Calculated properties

crystal & symmetry & system & theory & remark & result & experiment \\
\hline
orthorhombic NiSO4 & Cmcm, orthorhombic & neutral nickel on the sulfur site (NiS), supercell of 36 atoms & r2SCAN+rVV10 & not the ground state & total magnetic moment per cell 14 Bohr magnetons; highest spin moment of any atom 1.723 Bohr magnetons & - \\
monoclinic MgCd3Hg2S6 & Cm, monoclinic & aluminum at the mercury position (AlHg) (site 1 of 2), 1 of 6 replaced & DFT-r2SCAN & - & cell parameter a 13.65 angstrom; unit-cell edge length b 4.154 angstrom; lattice constant c 11.66 angstrom; ⟨d⟩ from the doped site to its 4 NNs 2.286 angstrom; change in cell volume per atom -0.614 % & - \\
tetragonal MgVGe & P4/nmm, tetragonal & neutral missing vanadium atom (Va(V)), supercell of 24 atoms & DFT-PBEsol & - & DOS near E_F (about ±0.4 eV) 0.640 states/eV per atom & - \\
orthorhombic Ag2CdSiS2Se2 (110) surface & Fmm2, orthorhombic & d_slab = 14.1 Å & DFT-HSE06 & - & ⟨d_NN⟩ 2.310 angstrom; film thickness measured between the outermost atomic centers 15.01 angstrom; shortest interatomic distance 2.081 angstrom & - \\
orthorhombic Hf3P & Cmcm, orthorhombic & - & SOGGA & - & theoretical VBM–CBM gap 0.0 eV & - \\
Cs2Cu2SSe & Amm2 & - & HSE12s & - & theoretical VBM–CBM gap 2.9 eV & - \\
cubic FeCoNi6 & Fm-3m, cubic & - & DFT-r2SCAN & - & elastic stiffness coefficient c44 148.2 GPa; highest spin moment of any atom 3.212 Bohr magnetons; ν (Hill average) 0.285; longitudinal sound speed in the polycrystalline material 6.314 km/s; v_t (polycrystal) 3.463 km/s; elastic-constant Debye temperature T_D 520.8 K & - \\
hexagonal La3RhAl3Sn2 (10-10) surface & P-62m, hexagonal & d_slab = 12.9 Å & DFT-r2SCAN & - & ⟨d_NN⟩ 2.833 angstrom; film thickness measured between the outermost atomic centers 11.44 angstrom; shortest interatomic distance 2.666 angstrom & - \\
tetragonal YB4 & P4/mbm, tetragonal & - & DFT-PBEsol & - & atomic volume 10 Å³ per atom & volume = 10.16 Å³/atom (diffraction) \\
YScPt2 & Fm-3m & (110) surface, 4.8 Å film & optB88-vdW & - & work function φ 3.4 eV & - \\
tetragonal TaVW4Mo2 & P-4m2, tetragonal & neutral tungsten on the molybdenum site (W(Mo)), supercell of 32 atoms & r2SCAN+D3(BJ)-ATM & - & DOS near E_F (about ±0.4 eV) 0.426 states/eV per atom & - \\
tetragonal IrCoGe4 (101) surface & P4/mmm, tetragonal & d_slab = 13.3 Å & OFR2 & - & DOS near E_F (about ±0.2 eV) 0.474 states/eV per atom & - \\
tetragonal TiAl3 & I4/mmm, tetragonal & - & BLYP & - & DOS near E_F (about ±0.4 eV) 0.396 states/eV per atom & - \\
hexagonal GdAuSn (10-10) surface & P63mc, hexagonal & d_slab = 12.1 Å & HISS & - & DOS near E_F (about ±0.2 eV) 0.317 states/eV per atom; spin polarisation near the Fermi level 19.42 %; highest spin moment of any atom 7.206 Bohr magnetons & - \\
rhombohedral Ga4Al3P3As4 & R3m, rhombohedral & neutral interstitial phosphorus (P(i)), supercell of 42 atoms & DFT-PBEsol & doubtful: it relaxed to a cell whose proportions differ from the given one's by over 8% & total magnetic moment per cell 0.251 Bohr magnetons; highest spin moment of any atom 0.028 Bohr magnetons & - \\
β-Cr2N & P-31m, trigonal & aluminum at the chromium position (AlCr), 1 of 18 replaced & DFT-PBEsol & - & substitutional energy 0.2 eV & - \\